{"compound": "HfSnS₂Te₂", "space_group": "Pm, No. 6", "method": "PBE+D3(BJ)", "mean atomic volume [Å³/atom]": 27.1}
{"compound": "AlB₂N₃", "space_group": "Cm, No. 8", "method": "PET-MAD-S 1.6 (machine-learned potential)", "mean atomic volume [Å³/atom]": 9.2}
{"compound": "FeTaN₂", "space_group": "P-6m2, No. 187", "method": "PBE", "mean atomic volume [Å³/atom]": 10.3}
{"compound": "InBN₂", "space_group": "Cm, No. 8", "method": "PBEsol", "mean atomic volume [Å³/atom]": 11.3}
{"compound": "LiPd5PtCd", "space_group": "P4/mmm", "method": "r2SCAN", "mean atomic volume [Å³/atom]": 15.1}
{"compound": "Zn₄HfSnO₈", "space_group": "F-43m, No. 216", "method": "PBE", "mean atomic volume [Å³/atom]": 12.0}
{"compound": "MgAg₂", "space_group": "Cmcm, No. 63", "method": "PBEsol", "mean atomic volume [Å³/atom]": 17.2}
{"compound": "Pb₂ZrSnO₆", "space_group": "P4mm, No. 99", "method": "SevenNet-0 (machine-learned potential)", "mean atomic volume [Å³/atom]": 14.7}
{"compound": "B2 NiAl", "space_group": "Pm-3m, No. 221", "method": "PBEsol", "mean atomic volume [Å³/atom]": 11.7, "experimental value": "volume 11.96 Å³/atom (diffraction)"}
{"compound": "Cu₃VSeS₃", "space_group": "R3m, No. 160", "method": "PBE", "mean atomic volume [Å³/atom]": 20.6}
{"compound": "CsRbNa2H4O4", "space_group": "Cm", "method": "PBE", "mean atomic volume [Å³/atom]": 18.6}
{"compound": "ordered Zr₀.₅Ti₀.₅Si₂", "space_group": "F222, No. 22", "method": "PBEsol", "mean atomic volume [Å³/atom]": 15.1}
{"compound": "AlN", "space_group": "F-43m", "method": "PBE", "mean atomic volume [Å³/atom]": 10.6, "experimental value": "AlN (P63mc): volume 10.43 Å³/atom (diffraction)"}
{"compound": "half-Heusler TiNiGe", "space_group": "F-43m, No. 216", "method": "PBEsol", "mean atomic volume [Å³/atom]": 14.6}
{"compound": "rock-salt NaH", "method": "PBEsol+D3(BJ)", "mean atomic volume [Å³/atom]": 12.8, "experimental value": "volume 14.53 Å³/atom (diffraction)"}
{"compound": "B3NP2", "space_group": "Imm2", "method": "MACE-MPA-0 (machine-learned potential)", "mean atomic volume [Å³/atom]": 10.1}
{"compound": "alpha-LiAlO2", "space_group": "R-3m", "method": "PBEsol", "mean atomic volume [Å³/atom]": 8.0, "experimental value": "LiAlO2 (P41212): volume 10.43 Å³/atom (345 K, diffraction)"}
{"compound": "TiMo2", "space_group": "Fmmm", "method": "PET-OMAD-S (machine-learned potential)", "mean atomic volume [Å³/atom]": 15.4}
{"compound": "Ba₂TiSnO₆", "space_group": "P4/mmm, No. 123", "method": "MACE-MPA-0 (machine-learned potential)", "mean atomic volume [Å³/atom]": 13.8}
{"compound": "In₆As₅P", "space_group": "Cm, No. 8", "method": "GFN1-xTB (tight binding)", "mean atomic volume [Å³/atom]": 27.8}
{"compound": "ordered AlAs₀.₅P₀.₅", "space_group": "P-4m2, No. 115", "method": "PBE", "mean atomic volume [Å³/atom]": 22.5}
{"compound": "gray As", "space_group": "R-3m", "method": "r2SCAN+D3(BJ)", "mean atomic volume [Å³/atom]": 21.5, "experimental value": "volume 21.52 Å³/atom (299 K, diffraction)"}
{"compound": "CoNiGeSi", "space_group": "Pmm2, No. 25", "method": "PET-OMat-S (machine-learned potential)", "remark": "doubtful: it relaxed to a cell whose proportions differ from the given one's by over 8%", "mean atomic volume [Å³/atom]": 12.3}
{"compound": "HfGe₂SiO₈", "space_group": "Pmmm, No. 47", "method": "PBEsol", "mean atomic volume [Å³/atom]": 9.9}